Simulation summary

compound & symmetry & system & experiment & method & result \\
\hline
ordered In$_{0.25}$Ga$_{0.75}$N & P3m1 & - & - & DFT (PBEsol) & lowest optical phonon frequency at Γ (imaginary shown as negative) 75.84 cm^-1 \\
Li2PdSb & F-43m & - & - & AM05 & theoretical band gap 0.00 eV \\
NbO$_{4}$Ti & P$\bar{4}$m2 & under 3 GPa & - & DFT (PBEsol) & volume per atom 9.9 Å3/atom \\
ordered In$_{0.25}$Ga$_{0.75}$Se$_{0.75}$S$_{0.25}$ & P3m1 & under biaxial strain of -1% in the (0001) plane & - & r²SCAN+D3(BJ) & electron effective mass m* 0.19 m_0 \\
Ba$_{2}$O$_{6}$SnTi & P4/mmm & - & - & DFT (PBE) & theoretical min. direct gap 2.156 eV \\
AuC$_{2}$MnO$_{6}$ & R$\bar{3}$ & under 5 GPa & - & PW91 & total magnetic moment per atom 0.40 μB/atom \\
β-LiPb & - & - & volume = 21.84 Å³/atom (diffraction) & DFT (PBE) & volume per atom 22.6 Å3/atom \\
hcp Au & P6$_{3}$/mmc & - & volume = 17.77 Å³/atom (diffraction) & r2SCAN meta-GGA & volume per atom 17.6 Å3/atom \\